## Al$_2$GaP$_3$ (space group Imm2), at 2 GPa
PET-OMAD-S (machine-learned potential) results
directionally averaged lattice thermal conductivity κ$_L$ at room temperature: 37.30 W/(m·K)
lattice thermal conductivity (κ$_{xx}$ + κ$_{yy}$ + κ$_{zz}$)/3 at room temperature with one isotope per element: 38.05 W/(m·K)

## smithsonite (ZnCO3) (space group R-3c), -3% biaxial strain in the (11-20) plane
PET-MAD-S 1.6 (machine-learned potential) results
directionally averaged lattice thermal conductivity κ$_L$ at room temperature: 5.985 W/(m·K)
300 K lattice thermal conductivity (LTC) transverse to the c axis: 5.899 W/(m·K)
κ$_{ph}$ ∥ c at room temperature: 6.158 W/(m·K)
lattice thermal conductivity (κ$_{xx}$ + κ$_{yy}$ + κ$_{zz}$)/3 at room temperature with one isotope per element: 6.083 W/(m·K)
lab value: ZnCO3 (R-3c): thermal conductivity = 3.47 W/(m K) (polycrystal, 308 K, Birch-type apparatus on machined disks); unstrained ZnCO3 (R-3c): thermal conductivity = 3.43 W/(m K) (polycrystal, 97% dense, 308 K, steady state); unstrained ZnCO3 (smithsonite, R-3c): thermal conductivity = 2.56 W/(m K) (298 K)

## B$_3$GaN$_4$ (space group P$\bar{4}$3m)
PET-OMAD-S (machine-learned potential) results
directionally averaged lattice thermal conductivity κ$_L$ at room temperature: 94.50 W/(m·K)
lattice thermal conductivity (κ$_{xx}$ + κ$_{yy}$ + κ$_{zz}$)/3 at room temperature with one isotope per element: 105.6 W/(m·K)

## rock-salt ZnO (space group Fm-3m), +1.5% uniaxial strain along [001]
r2SCAN meta-GGA results
remark: doubtful: two programs disagree under PBEsol
directionally averaged lattice thermal conductivity κ$_L$ at room temperature: 9.944 W/(m·K)
300 K lattice thermal conductivity (LTC) transverse to the c axis: 10.71 W/(m·K)
κ$_{ph}$ ∥ c at room temperature: 8.415 W/(m·K)
lattice thermal conductivity (κ$_{xx}$ + κ$_{yy}$ + κ$_{zz}$)/3 at room temperature with one isotope per element: 10.08 W/(m·K)
lab value: unstrained ZnO (P63mc): thermal conductivity = 54 W/(m K) (single crystal, along c, 300 K); unstrained ZnO (hexagonal, P63mc): thermal conductivity = 54 W/(m K) (300 K, mean over crystal axes); unstrained ZnO (wurtzite, P63mc): thermal conductivity = 60 W/(m K) (in the basal plane)

## MgTe (space group F-43m)
PET-OMat-S (machine-learned potential) results
directionally averaged lattice thermal conductivity κ$_L$ at room temperature: 14.30 W/(m·K)
lattice thermal conductivity (κ$_{xx}$ + κ$_{yy}$ + κ$_{zz}$)/3 at room temperature with one isotope per element: 14.81 W/(m·K)

## As$_3$Ga$_2$In$_2$P (space group P3m1)
PET-OMat-S (machine-learned potential) results
directionally averaged lattice thermal conductivity κ$_L$ at room temperature: 13.71 W/(m·K)
300 K lattice thermal conductivity (LTC) transverse to the c axis: 14.82 W/(m·K)
κ$_{ph}$ ∥ c at room temperature: 11.48 W/(m·K)
lattice thermal conductivity (κ$_{xx}$ + κ$_{yy}$ + κ$_{zz}$)/3 at room temperature with one isotope per element: 13.79 W/(m·K)

## BeSe$_2$Zn (space group P3m1), -3% uniaxial strain along [0001]
PET-MAD-S 1.6 (machine-learned potential) results
directionally averaged lattice thermal conductivity κ$_L$ at room temperature: 23.36 W/(m·K)
300 K lattice thermal conductivity (LTC) transverse to the c axis: 25.39 W/(m·K)
κ$_{ph}$ ∥ c at room temperature: 19.30 W/(m·K)
lattice thermal conductivity (κ$_{xx}$ + κ$_{yy}$ + κ$_{zz}$)/3 at room temperature with one isotope per element: 25.68 W/(m·K)

## Al$_5$N$_6$Sc (space group P$\bar{4}$m2), +1.6% biaxial strain in the (110) plane
PET-MAD-S 1.6 (machine-learned potential) results
directionally averaged lattice thermal conductivity κ$_L$ at room temperature: 105.2 W/(m·K)
300 K lattice thermal conductivity (LTC) transverse to the c axis: 128.8 W/(m·K)
κ$_{ph}$ ∥ c at room temperature: 58.04 W/(m·K)
lattice thermal conductivity (κ$_{xx}$ + κ$_{yy}$ + κ$_{zz}$)/3 at room temperature with one isotope per element: 105.3 W/(m·K)

## ordered Mg$_{0.5}$Cd$_{0.5}$O (space group R3m), +3.6% biaxial strain in the (0001) plane
PET-OMat-S (machine-learned potential) results
directionally averaged lattice thermal conductivity κ$_L$ at room temperature: 17.82 W/(m·K)
300 K lattice thermal conductivity (LTC) transverse to the c axis: 19.59 W/(m·K)
κ$_{ph}$ ∥ c at room temperature: 14.27 W/(m·K)
lattice thermal conductivity (κ$_{xx}$ + κ$_{yy}$ + κ$_{zz}$)/3 at room temperature with one isotope per element: 18.91 W/(m·K)

## ordered MgSe$_{0.5}$Te$_{0.5}$ (space group R$\bar{3}$m), at 2 GPa
GGA-PBEsol results
remark: doubtful
directionally averaged lattice thermal conductivity κ$_L$ at room temperature: 4.103 W/(m·K)
300 K lattice thermal conductivity (LTC) transverse to the c axis: 3.976 W/(m·K)
κ$_{ph}$ ∥ c at room temperature: 4.356 W/(m·K)
lattice thermal conductivity (κ$_{xx}$ + κ$_{yy}$ + κ$_{zz}$)/3 at room temperature with one isotope per element: 4.184 W/(m·K)

## Li$_2$NaSb (space group R3m)
GGA-PBEsol results
remark: doubtful
directionally averaged lattice thermal conductivity κ$_L$ at room temperature: 2.254 W/(m·K)
300 K lattice thermal conductivity (LTC) transverse to the c axis: 2.775 W/(m·K)
lattice thermal conductivity (κ$_{xx}$ + κ$_{yy}$ + κ$_{zz}$)/3 at room temperature with one isotope per element: 2.264 W/(m·K)

## ordered GaAs$_{0.5}$Sb$_{0.5}$ (space group P$\bar{4}$m2), +0.75% biaxial strain in the (001) plane
PET-OMAD-S+D3(BJ) (machine-learned potential) results
directionally averaged lattice thermal conductivity κ$_L$ at room temperature: 15.86 W/(m·K)
300 K lattice thermal conductivity (LTC) transverse to the c axis: 16.79 W/(m·K)
κ$_{ph}$ ∥ c at room temperature: 14.00 W/(m·K)
lattice thermal conductivity (κ$_{xx}$ + κ$_{yy}$ + κ$_{zz}$)/3 at room temperature with one isotope per element: 16.11 W/(m·K)

## GeSiO4 (space group Cmmm)
PET-OMAD-S+D3(BJ) (machine-learned potential) results
directionally averaged lattice thermal conductivity κ$_L$ at room temperature: 55.06 W/(m·K)
lattice thermal conductivity (κ$_{xx}$ + κ$_{yy}$ + κ$_{zz}$)/3 at room temperature with one isotope per element: 58.02 W/(m·K)

## Sr6ZrO8 (space group Fm-3m), at 2 GPa
PET-OMat-S+D3(BJ) (machine-learned potential) results
directionally averaged lattice thermal conductivity κ$_L$ at room temperature: 5.972 W/(m·K)
lattice thermal conductivity (κ$_{xx}$ + κ$_{yy}$ + κ$_{zz}$)/3 at room temperature with one isotope per element: 5.992 W/(m·K)

## germanium(IV) oxide (space group Pnma)
r2SCAN meta-GGA results
remark: doubtful: two programs disagree under PBEsol
directionally averaged lattice thermal conductivity κ$_L$ at room temperature: 13.91 W/(m·K)
lattice thermal conductivity (κ$_{xx}$ + κ$_{yy}$ + κ$_{zz}$)/3 at room temperature with one isotope per element: 14.15 W/(m·K)
lab value: GeO2 (P42/mnm): thermal conductivity = 52.9 W/(m K) (film, 1100 nm, along c, 300 K, time-domain thermoreflectance)

## chalcopyrite beryllium silicon nitride, at 7.5 GPa
PET-OMat-S (machine-learned potential) results
directionally averaged lattice thermal conductivity κ$_L$ at room temperature: 193.8 W/(m·K)
300 K lattice thermal conductivity (LTC) transverse to the c axis: 185.9 W/(m·K)
κ$_{ph}$ ∥ c at room temperature: 209.7 W/(m·K)
lattice thermal conductivity (κ$_{xx}$ + κ$_{yy}$ + κ$_{zz}$)/3 at room temperature with one isotope per element: 203.5 W/(m·K)